AgZnTe2 in #122, uniaxial strain ∥ [110]: +3%
functional: hybrid DFT (HSE06)
computed electronic band gap: 0.00 eV

FeSi2 in Fm-3m
functional: optB88-vdW
computed electronic band gap: 0.00 eV
measured: FeSi2 (beta (orthorhombic), Cmce): band gap 0.81 eV (single crystal, 4 K, optical transmission)

Y2Zn17 in #166, ε_biax = +2.4% in the (0001) plane
functional: DFT (PBEsol)
computed electronic band gap: 0.00 eV

Ba3CaRu2S9 in #164
functional: hybrid DFT (HSE06)
computed electronic band gap: 0.00 eV

strontium orthostannate (Sr2SnO4) in #14, uniaxial strain ∥ [010]: -0.8%
functional: hybrid DFT (HSE06)
computed electronic band gap: 4.10 eV
measured: unstrained Sr2SnO4 (Cmce): optical gap 4.6 eV (roughly, at an unstated temperature, by optical absorption)

cubic germanium telluride in #225, pressurized to 4 GPa
functional: hybrid DFT (HSE06)
remark: doubtful
computed electronic band gap: 0.26 eV
measured: GeTe (distorted rock salt, R3m) at ambient pressure: band gap 0.6 eV

ZrTiPd2Si2 in #160, ε_biax = +1.6% in the (11-20) plane
functional: AM05
computed electronic band gap: 0.63 eV

K3Ag3SbAs in R3m, at 4.5 GPa
functional: GW (G0W0@HSE06)
computed electronic band gap: 1.56 eV